First-principles data

| formula | space group | case | measured | method | result |
|---|---|---|---|---|---|
| ordered Zn₀.₅Cd₀.₅SiO₃ | R3 | at p = 10 GPa | - | DFT-PBEsol | calculated smallest direct gap 3.641 eV |
| antifluorite Rb2S | Fm-3m | - | a = 7.65 Å, density = 2.91 g/cm³ (cubic, 298 K) | DFT-PBEsol | unit-cell parameter a 7.679 angstrom; mass density 2.978 g/cm³; ⟨dNN⟩ 3.325 angstrom; shortest S nearest-neighbour distance 3.325 angstrom; d_max from S to its first coordination shell 3.325 angstrom |
| tungsten tantalum sulfide (WTaS₄) | P6̄m2 | - | - | optB88-vdW | DOS within ~0.2 eV of EF 0.395 states/eV per atom |
| ordered W₀.₅Mo₀.₅Se₂ | - | nanosheet, under an in-plane biaxial strain of +2% | - | DFT-PBE | ⟨dNN⟩ 2.556 angstrom; thickness between the outermost atoms 3.303 angstrom; shortest Se nearest-neighbour distance 2.553 angstrom; d_max from Se to its first coordination shell 2.563 angstrom |
| PbHfO2S | P4/mmm | at 10 GPa | - | HSE06@PBE | calculated smallest direct gap 1.812 eV |
| CoS | P4/nmm | - | - | LDA (VWN) | net magnetic moment μ 0.06 Bohr magnetons per atom |
| YTi₂S₄I | P4/mmm | - | - | DFT-PBE | volume per atom 25.6 Å³ per atom |
| wurtzite BP | P63mc | - | - | DFT-PBEsol | lowest q = 0 optical phonon frequency ν_opt (minus sign if imaginary) 209.6 1/cm |
| potassium bismuth hafnium sulfide (KBiHf₂S₆) | P4/mmm | - | - | DFT-r2SCAN | volume per atom 24.2 Å³ per atom |
| ruthenium iron chloride (RuFeCl₆) | - | nanosheet | - | DFT-PBEsol | unit-cell parameter a 6.004 angstrom; ⟨dNN⟩ 2.329 angstrom; thickness between the outermost atoms 2.650 angstrom |
| ZrAlN2 | P-3m1 | - | - | SevenNet-l3i5 (machine-learned potential) | volume per atom 10.9 Å³ per atom |
| lithium silver chloride (Li₄AgCl₅) | R3̄m | - | - | PET-OMAD-S (machine-learned potential) | modulus of rigidity (Hill average) 17.56 GPa; polycrystalline Young's modulus (Hill) 45.32 GPa; second-order elastic constant C11 58.38 GPa; second-order elastic constant C12 21.51 GPa; second-order elastic constant C13 24.26 GPa; second-order elastic constant C33 68.78 GPa |